DFT results

Measurements on MgO (Fm-3m) find a volume of 9.35 Å³/atom (300 K, diffraction). magnesia (Pm-3n, cubic) was studied in PET-OMAD-S (machine-learned potential), where its volume equals 14.6 Å³ per atom.

the cobalt nickel germanide Co2NiGe2 (R3m, rhombohedral) (-0.8% uniaxial strain along [11-20]) was studied in SevenNet-l3i5 (machine-learned potential), where its volume equals 12.1 Å³ per atom.

the scandium zirconium aluminum nitride Sc2ZrAlN (P4/mmm, tetragonal) was studied in MACE-MPA-0 (machine-learned potential), where its volume equals 17.2 Å³ per atom.

Within MACE-MPA-0 (machine-learned potential), BaPdSiGe2 (I4mm, tetragonal) (+1% biaxial strain in the (100) plane) is found to have a volume of 21.9 Å³ per atom.

Within BEEF-vdW, Hf2ZrSSe5 (Cm, monoclinic) is found to have a volume of 27.2 Å³ per atom.

Within SevenNet-0 (machine-learned potential), Mg4InGaSb2N8 (Pm, monoclinic) is found to have a volume of 13.9 Å³ per atom.

Within r2SCAN+SOC, ScAg5 (P-62m) is found to have a volume of 17.8 Å³ per atom.

Within r2SCAN, SrPdCu4 intermetallic (P-6m2, hexagonal) is found to have a volume of 16.2 Å³ per atom.

Within LAK, the indium gallium nitride In3GaN4 (P-4m2, tetragonal) is found to have a volume of 15.0 Å³ per atom.

Within r2SCAN, AlB3PAs3 (Pm) is found to have a volume of 15.4 Å³ per atom.

Within HSE06, LiFeF4 (Cmmm) is found to have a volume of 11.1 Å³ per atom.

Within OFR2, the barium lanthanum silver oxide BaLaAgO4 (I4mm, tetragonal) is found to have a volume of 15.2 Å³ per atom.